Calculated properties

compound	symmetry	system	method	remark	result	experiment
Hf3ZrS6Se2	Pm	-	PBE+D3(BJ)	-	bulk modulus B_0 39 GPa	-
cubic perovskite lead metastannate	-	at p = 8 GPa	GW (G₀W₀@PBE)	-	theoretical energy gap 3.43 eV	PbSnO3 (Fd-3m) at ambient pressure: band gap 2.8 eV (powder, UV-vis diffuse reflectance)
Al4As3Sb	Pmm2	-	PBE	without LO-TO splitting	highest optical phonon frequency at Γ 362 1/cm	-
Co6TaTi	P4/mmm	+3.6% uniaxial strain parallel to [100]	SCAN	-	N(E) within ~0.2 eV of E_F 0.718 states/eV per atom	-
ordered Mg0.5Hg0.5O	P3m1	-	MACE-MPA-0 (machine-learned potential)	-	formation energy -1.48 eV/atom	-
RuCoNiSi6	Imm2	-	PBE	-	cell volume per atom 13.7 Å³/atom	-
Al4AsN3	P-43m	-	PBE	-	formation energy -0.79 eV/atom	-
ordered Zr0.25Hf0.75O2	P2/m	-	r²SCAN	-	bulk modulus B_0 223 GPa	-